Simulation summary

[DFT-LDA] N (space group P-1): calculated minimum direct band gap = 6.715 eV [expt.: N2 (Pa-3): optical gap 8.5 eV (film, 6 K, VUV absorption)]